DFT results

Compound & Space group & Case & Method & ΔH$_{f}$ [eV/atom] & measured \\
\hline
AlMgY & P$\bar{6}$2m & - & r2SCAN meta-GGA & -0.4 & - \\
Hf2Zn3Al3 & P4mm & - & r2SCAN meta-GGA & -0.4 & Hf2Zn3Al3 (alloy, Pm-3m): formation enthalpy -0.4674 eV/atom (300 K, direct drop calorimetry) \\
Sc$_{4}$SnTe$_{4}$ & C2/m & - & r2SCAN meta-GGA & -1.3 & - \\
Mg$_{4}$Se$_{5}$Zn & R3m & - & r²SCAN+rVV10 & -1.3 & - \\
Se$_{3}$Tb$_{2}$ & Pnma & - & r²SCAN+rVV10 & -2.2 & - \\
MoSi2-type PdZr$_{2}$ & - & - & DFT (PBEsol) & -0.5 & - \\
Ti2SbSe6 & C2/m & - & rev-vdW-DF2 & -0.8 & - \\
Ba$_{8}$BiO$_{24}$Sb$_{4}$Y$_{3}$ & Pm$\bar{3}$m & - & r²SCAN+rVV10 & -2.8 & - \\
β-Cu$_{4}$Ti & - & no spin & r2SCAN meta-GGA & -0.1 & Cu4Ti (Pnma): formation enthalpy -27.65 kJ/mol (calorimetry) \\
Se$_{12}$Te$_{17}$ & P1 & - & r²SCAN+rVV10 & 0.1 & - \\
Bi$_{2}$Te$_{3}$ & R$\bar{3}$m & - & HSE06+D3 & -0.3 & formation enthalpy -77.4 kJ/mol (298 K) \\
HfS$_{4}$Sr$_{2}$ & Pbam & - & r²SCAN+rVV10 & -2.2 & - \\